First-principles data

TaWN2 (No. 174) / PET-OMat-S (machine-learned potential) / formation energy: -0.8 eV per atom
CsRb2AsF6 (No. 146) / r2SCAN / hole mass (harmonic mean over directions): 3.670 m_e
Hg2Zn2Se3Te (Cm), +2.4% biaxial strain in the (001) plane / M06-SX / calculated band gap: 0.8 eV
Nb2CuSn (P4/mmm) / PBEsol / density of states within about 0.2 eV of the Fermi level: 0.425 states/eV per atom / shear modulus (Hill average): 40.76 GPa / Young's modulus (Hill average): 113.0 GPa / elastic constant C11: 191.2 GPa / elastic constant C12: 189.5 GPa / elastic constant C13: 120.0 GPa
orthorhombic chromium monoboride / r2SCAN / lattice constant a: 2.906 Å / lattice constant b: 7.800 Å / lattice constant c: 2.903 Å / density: 6.338 g/cm³ / mean distance to the nearest neighbour: 1.959 Å; vs measured: a = 2.978, b = 7.87, c = 2.935 Å (on the paper's own axes), density = 6.11 g/cm³ (orthorhombic, X-ray density)
Sc2NiZn (P4/mmm) / BEEF-vdW / density of states within about 0.4 eV of the Fermi level: 0.762 states/eV per atom
Ti4Pt4Pb3Si (No. 25) / PBEsol (remark: doubtful) / static dielectric constant: 28
CsAuS3 (No. 15) / r2SCAN (remark: doubtful) / hole mass (harmonic mean over directions): 1.998 m_e
lanthanum aluminum oxide (No. 148) / r2SCAN / static dielectric constant: 22; vs measured: LaAlO3 (perovskite, R-3c): static permittivity = 23
Sn3Se4Te2 (No. 164) / rVV10 / formation energy: -0.2 eV per atom
Cs3ClBr2 (No. 164) / WC / electron effective mass: 0.39 electron masses
SrCaTi2N4 (No. 99) / SevenNet-l3i5 (machine-learned potential) / elastic constant C11: 151.5 GPa / elastic constant C12: 159.2 GPa / elastic constant C13: 65.67 GPa / elastic constant C33: 176.7 GPa / elastic constant C44: 44.57 GPa